Simulation summary

| compound | symmetry | case | functional | remark | result | measured |
|---|---|---|---|---|---|---|
| AgAl₄Cu | Cmme, orthorhombic | - | PBE | - | density of states within about 0.4 eV of the Fermi level 0.342 states/eV per atom | - |
| CaCdO₈S₂(010) slab | Amm2, orthorhombic | 10.4 Å film | PBEsol | - | ionization energy 7.57 eV | - |
| cubic barium stannate | Pm3̄m, cubic | - | PBE+D3(BJ) | - | volume 14.7 Å³/atom | volume = 13.87 Å³/atom (diffraction) |
| H2ZnO2 | P-3m1 | sheet, 2 layers | PBE+D3(BJ) | - | calculated smallest direct gap 2.368 eV | - |
| rocksalt zirconium nitride | Fm3̄m, cubic | - | LDA | - | density of states within about 0.4 eV of the Fermi level 0.316 states/eV per atom | - |
| InAl5PAs5 | Cm | neutral As vacancy (site 5 of 5), 36-atom cell | mBJ | - | net spin moment of the cell 1 μB; largest spin moment on one atom 0.075 μB | - |
| NbPO₅ (niobium oxyphosphate) | P4/nmm, tetragonal | Ge replacing P, 1 in 4 | PBE | - | lattice constant a 6.574 Å; lattice constant c 4.155 Å; mean distance from the doped site to its 4 nearest neighbours 1.742 Å; change in volume per atom 1.979 % | - |
| S₈Sn₃Zr | C2/m, monoclinic | - | SevenNet-l3i5+D3(BJ) (machine-learned potential) | - | energy of formation -0.80 eV/atom | - |
| Ge₄TiV | F222, orthorhombic | - | SevenNet-0 (machine-learned potential) | without LO-TO splitting | top optical phonon 251 cm-1 | - |
| trigonal potassium hexafluorogermanate(101̄0) slab | - | 4.9 Å film | PET-MAD-S 1.6 (machine-learned potential) | - | surface energy 0.30 J/m2 | - |
| CSi₇ | P4̄3m, cubic | - | PBEsol | - | bulk modulus 110 GPa | - |
| HfZr7C5N3 | Cm | - | PET-OMat-S (machine-learned potential) | - | shear modulus (Hill average) 162.2 GPa; Young's modulus (Hill average) 393.0 GPa; highest zone-centre vibration of the computed cell 646.5 cm⁻¹; energy of mixing from HfZr7N8 and HfZr7C8 in the C2/m structure -53.98 meV/atom; Poisson's ratio (Hill average) 0.211; longitudinal speed of sound in a polycrystal 7.664 km/s | - |
| hexagonal antiperovskite Ba₃NSb | - | - | RPBE | - | volume 36.0 Å³/atom | - |
| BAs (boron arsenide) | I4̄m2, tetragonal | neutral B-on-As antisite defect, under -0.8% of biaxial strain in the (001) plane, 32-atom cell | mBJ | doubtful: the moment doesn't fit the electron count, so bands are partly filled on this k-mesh | net spin moment of the cell 0.593 μB; largest spin moment on one atom 0.046 μB | - |
| Cu₃Ni₂(100) slab | C2/m, monoclinic | 7.2 Å film | PBEsol | - | mean distance to the nearest neighbour 2.421 Å; distance between the film's outermost nuclei 6.270 Å; shortest distance between two atoms 2.415 Å | - |
| L10 TiGa | P4/mmm | neutral Ga vacancy, 32-atom cell | PBEsol | - | density of states within about 0.4 eV of the Fermi level 0.778 states/eV per atom | - |